Computed values

formula; space group; system; theory; remark; atomic volume [Å^3/atom]; lab value
Ba₂LuWO₆; I4/mmm, tetragonal; -; DFT (r2SCAN); -; 14.5; -
tetragonal bismuthyl bromide; -; (001) plane strained biaxially by -4.5%; r2SCAN+D3(BJ); -; 20.4; unstrained BiOBr (P4/nmm): volume = 20.64 Å³/atom (diffraction)
bcc lanthanum; -; -; PET-OMat-S (machine-learned potential); -; 38.5; La (Fm-3m): volume = 37.03 Å³/atom (diffraction)
LiSbO3; R-3c; -; hybrid DFT (HSE06); -; 10.3; LiSbO3 (Pnna): volume = 10.78 Å³/atom (diffraction)
Fe₄PtPd; F-43m, cubic; parallel spin alignment; AM05; -; 12.3; -
Hf₂SnS₄Se₂; P3m1, trigonal; (0001) plane strained biaxially by -0.75%; rev-vdW-DF2; -; 23.1; -
LaVO₄ (lanthanum vanadate); I4₁/a, tetragonal; -; WC; -; 13.2; LaVO4 (P21/c): volume = 13.91 Å³/atom (diffraction)
B2 IrAl; -; uniaxially strained by +2% along [110]; MS1; -; 13.4; -
ZrPt₆Ag; P4/mmm, tetragonal; (001) plane strained biaxially by -1.2%; DFT-PBEsol; -; 15.5; -
ScTiPbN; P-3m1, trigonal; -; DFT-PBEsol; -; 15.9; -
alpha-oxygen; -; initial symmetry C2/c; rVV10; doubtful; 16.9; -
TlCaSbBr6; P312; -; hybrid DFT (HSE06); -; 38.5; -
Ga7NP3As3; R3m; at 1.5 GPa; MACE-MPA-0 (machine-learned potential); -; 20.4; -
pyrochlore Y₂Mo₂O₇; -; P = 15 GPa; DFT-PBEsol; -; 11.3; Y2Mo2O7 (Fd-3m) at ambient pressure: volume = 12.17 Å³/atom (diffraction)
Ni₃Pt; P6₃/mmc, hexagonal; -; PET-OMat-S (machine-learned potential); -; 12.1; -
KRb₃Li₄Te₄; Fmm2, orthorhombic; -; PBEsol+D4; -; 30.1; -
C₂₄H₁₄N₂O₂S₂; P2₁/c, monoclinic; -; HSE06+D3; -; 10.4; volume = 10.27 Å³/atom (100 K, diffraction)
Ta₃In₂Te₆; R32, rhombohedral; -; DFT (r2SCAN); -; 28.9; -
GeCl₂Br₂; C2/c, monoclinic; P = 6 GPa; PBEsol+D3; -; 22.7; -
Fe₅Ge; P-3m1, trigonal; FM ordering; DFT-PBEsol; -; 11.1; -
CoAg₆Al; P4/mmm, tetragonal; -; DFT (r2SCAN); not the ground state; 16.4; -
Hf₂AlN; R3m, rhombohedral; -; DFT-PBEsol; -; 15.4; -
Co₅CuAl₆; Cmmm, orthorhombic; -; hybrid DFT (HSE06); doubtful; 12.0; -
RuPtP; F-43m, cubic; (110) plane strained biaxially by +0.5%; DFT (r2SCAN); -; 14.5; -
MgCd₃Se₄; C2/m, monoclinic; -; DFT (r2SCAN); -; 22.4; -
Ag₂SbGaTe₄; Ama2, orthorhombic; -; DFT-PBEsol; -; 32.6; -
SrMgS₂O₈; R-3, rhombohedral; -; DFT-PBEsol; -; 11.7; -
Mg₆SnSSe₆; R3m, rhombohedral; -; DFT (r2SCAN); -; 21.1; -
Ga4Se3S; Cm; -; r2SCAN+D3(BJ); -; 23.7; -
Ca₆Cd₂N; Fm-3m, cubic; (111) plane strained biaxially by -0.5%; MACE-MPA-0 (machine-learned potential); -; 28.7; -
CdMg₇S₆Se₂; P3m1, trigonal; -; DFT (r2SCAN); -; 23.8; -
TiNbBi; P4/nmm, tetragonal; -; PET-OMat-S (machine-learned potential); -; 20.1; -